Computed values

When W3RuCN (C2) is calculated with PET-OMat-S (machine-learned potential), the highest Γ-point phonon frequency of the simulation cell is 749.5 cm^-1. We ran PET-OMat-S (machine-learned potential) on the V-Rh-Ga compound V6RhGa (Pm-3) and found that its compression modulus is 185 GPa. We ran r2SCAN on the lithium silver sulfide LiAgS (F-43m) and found that its formation energy per atom is -0.80 eV/atom. When Cs4RbCuO2Se (P4/mmm) is calculated with r²SCAN+D4 (remark: doubtful), the relative permittivity ε_r (electronic contribution, averaged over directions) is 3.343 and the n_∞ (orientational average) is 1.828. When the tantalum silicide TaSi (I41md) is calculated with r2SCAN, the mean atomic volume is 16.9 Å^3/atom. When MgAg2SiS4 (I-42m) is calculated with vdW-DF3-opt1, the formation energy per atom is -0.74 eV/atom. Experiment gives Mg2TiO4 (spinel, Fd-3m) a longitudinal speed of sound of 8.48 km/s (polycrystal) and a transverse speed of sound of 4.67 km/s (polycrystal). When the magnesium titanium oxide Mg2TiO4 (C2/m) is calculated with PBEsol, the Hill shear modulus is 51.69 GPa, the VRH Young's modulus is 138.3 GPa, the Poisson's ratio (Voigt–Reuss–Hill average) is 0.338, the longitudinal wave speed c_L in a polycrystal is 8.005 km/s and the transverse acoustic velocity v_T in polycrystalline form is 3.965 km/s. When the lanthanum yttrium oxide LaYO4 (P1) (+4.5% biaxial strain parallel to (010), zero out-of-plane strain) is calculated with r2SCAN, the static k value is 21.4. When InGa4Al3P8 (R3m) is calculated with r²SCAN+rVV10 (remark: doubtful: it includes the strain energy of another functional's geometry), the formation energy per atom is -0.56 eV/atom. When the barium calcium lead sulfide BaCa2Pb3S6 (C2/m) is calculated with r2SCAN, the hole eff. mass (directional harmonic avg.) is 0.383 m0, the highest Γ-point phonon frequency of the simulation cell is 255.1 cm^-1 and the E_mix (ref. CaPbS2 and BaPbS2, both R-3m) is 13.56 meV per atom. In experiments on Al2O3 (C2/m), a = 11.86, c = 5.63 Å (powder, X-ray diffraction, on the paper's own axes). In experiments on unstrained Al2O3 (θ, C2/m), the density is 3600 kg/m³ (approximate value). When theta-Al2O3 (C2/m) (-0.5% uniaxial strain along [010]) is calculated with r2SCAN, the lattice constant a is 11.83 Å, the b-axis lattice constant is 2.895 Å, the length of lattice vector c is 5.619 Å, the crystallographic density D_x is 3.626 g cm⁻³, the average nearest-neighbor distance is 1.785 Å and the shortest Al–X distance (X in the first shell) is 1.752 Å. We ran B3LYP+SOC on RbAlPH (P63mc) (+3% biaxial strain parallel to (0001), zero out-of-plane strain) and found that its computed bandgap is 3.42 eV. We ran PBEsol+DMFT on BaNiLiGa (R3m) and found that its largest persistent d-electron local moment in the paramagnet is 0.082 Bohr magnetons, its maximum equal-time d-shell moment is 0.950 Bohr magnetons and its quasi-particle mass in units of the bare band mass is 1.150. We ran TASK on Ga2Al3O8 (C2/m) and found that its DOS within ~0.4 eV of E_F is 0.384 states/eV per atom. When B7N5P2 (I-4m2) is calculated with r2SCAN (remark: without LO-TO splitting), the ω_max(Γ) is 1134 cm^-1. When the barium strontium tin nitride BaSrSn2N4 (I-4) is calculated with r2SCAN, the hole eff. mass (directional harmonic avg.) is 1.111 m0 and the highest Γ-point phonon frequency of the simulation cell is 675.9 cm^-1. We ran PBEsol on the scandium zinc bismuth oxide ScZn2BiO6 (R3) (remark: doubtful) and found that its relative permittivity ε_r (electronic contribution, averaged over directions) is 5.798 and its n_∞ (orientational average) is 2.408. When the Nb-Mo-Pt-Al compound NbMoPtAl5 (Pmm2) is calculated with TPSS (remark: doubtful: it includes the strain energy of another functional's geometry), the formation energy per atom is -0.47 eV/atom. We ran r2SCAN on cubic BaFeO3 (Pm-3m) (under 3 GPa) and found that its lowest optical phonon frequency at Γ (imaginary shown as negative) is 125.3 cm^-1. We ran r²SCAN+D3(BJ) on the niobium vanadium oxide NbVO5 (Pmn21) and found that its crystallographic density D_x is 4.081 g cm⁻³, its average nearest-neighbor distance is 1.759 Å, its lattice constant a is 3.691 Å, its b-axis lattice constant is 4.012 Å, its length of lattice vector c is 12.30 Å and its mean interatomic distance between vanadium and its 5 nearest neighbouring atoms is 1.844 Å. When the strontium thorium copper sulfide Sr2ThCu2S5 (C2/m) is calculated with r2SCAN, the computed minimum direct band gap is 1.305 eV. When the Zr-Ti-Zn compound Zr2TiZn (P4/mmm) is calculated with PET-MAD-S 1.6 (machine-learned potential) (remark: doubtful: it relaxed to a cell whose proportions differ from the given one's by over 8%), the compression modulus is 93 GPa. We ran HSE06 on the hafnium nickel silicide HfNi2Si3 (P-4m2) and found that its mean atomic volume is 14.7 Å^3/atom. We ran LDA on MgHgC4N4S4 (I-4) (remark: doubtful: it relaxed to a cell whose proportions differ from the given one's by over 8%) and found that its computed bandgap is 2.42 eV.